Computed values

formula & space group & system & experiment & theory & remark & volume [Å³ per atom] \\
\hline
B2 RuGa & Pm$\bar{3}$m & - & volume 13.64 Å³/atom (diffraction) & PET-OMAD-S (machine-learned potential) & - & 13.3 \\
KNbO3 & P4mm & - & volume 12.98 Å³/atom (diffraction) & optB88-vdW & - & 13.2 \\
Ag2CrOF4 & Cmc21 & - & - & PBE+U & - & 15.2 \\
Pb2SnNb3O9 & P4/mmm & - & - & GGA-PBE & - & 13.5 \\
NbWCo4 & F-43m & -3% uniaxial strain along [001] & - & MACE-MPA-0 (machine-learned potential) & - & 12.3 \\
MgSnO$_2$ & P3m1 & - & - & GGA-PBEsol & - & 15.7 \\
ordered Hf$_{0.5}$Zr$_{0.5}$N & P2/m & - & - & GGA-PBE & - & 11.9 \\
Cr$_6$GaPb & Pm$\bar{3}$ & - & - & MACE-MPA-0 (machine-learned potential) & - & 13.5 \\
ordered Cd$_{0.8}$Hg$_{0.2}$S & Imm2 & +2% biaxial strain in the (001) plane & - & GGA-PBEsol & - & 25.0 \\
manganese titanate & Imma & - & MnTiO3 (R-3): volume 10.89 Å³/atom (diffraction) & GGA-PBEsol & not the ground state & 10.4 \\
3R-MoSSe & R3m & - & - & PBE+D3(BJ) & - & 18.3 \\
TiMoS4 & P2/m & - & - & DFT-LDA & - & 17.3 \\